In2AlN3 (Cmc21)
functional: GGA-PBE
volume: 14.0 Å³ per atom

InAuSn$_{8}$ (C222, No. 21)
functional: GGA-PBE
volume: 27.5 Å³ per atom

Ge$_{3}$Si (C2/m, No. 12)
functional: r²SCAN
volume: 22.1 Å³ per atom

2H-BaMnO3 (P63/mmc)
functional: MACE-MPA-0+D3(BJ) (machine-learned potential)
remark: not the ground state
volume: 14.1 Å³ per atom
expt.: volume = 13.54 Å³/atom (diffraction)

Sr$_{3}$CaPb$_{12}$ (Im$\bar{3}$m, No. 229)
functional: PET-OMAD-S (machine-learned potential)
volume: 29.9 Å³ per atom

Sr$_{2}$PbTiO$_{6}$ (I4/m, No. 87)
functional: MACE-MPA-0 (machine-learned potential)
volume: 13.7 Å³ per atom

TiSnS$_{2}$Se$_{2}$ (Pm, No. 6)
functional: PBE+D3(BJ)
volume: 22.3 Å³ per atom

Sr2HfTiO6 (I4/m)
functional: GGA-PBE
volume: 13.1 Å³ per atom

SrSnP (P4/nmm, No. 129)
functional: GGA-PBEsol
volume: 27.7 Å³ per atom

Ga3Al2PAs4 (Cm)
functional: PET-OMat-S (machine-learned potential)
volume: 23.1 Å³ per atom

CaSnTe$_{2}$ (P4/mmm, No. 123)
functional: DFT-LDA
volume: 30.9 Å³ per atom

AsP (R3m, No. 160)
functional: PW91
volume: 20.0 Å³ per atom

rock-salt MgS (Fm-3m)
functional: GGA-PBEsol
volume: 17.4 Å³ per atom
expt.: volume = 17.61 Å³/atom (diffraction)

Pb$_{3}$Sn$_{2}$S$_{5}$ (C2/m, No. 12)
functional: DFT-LDA
volume: 24.0 Å³ per atom

AlIn$_{3}$N$_{2}$P$_{2}$ (R3m, No. 160)
functional: DFT-LDA
volume: 18.2 Å³ per atom

AsPTe3 (C2/m)
functional: PET-OMAD-S+D3(BJ) (machine-learned potential)
volume: 24.5 Å³ per atom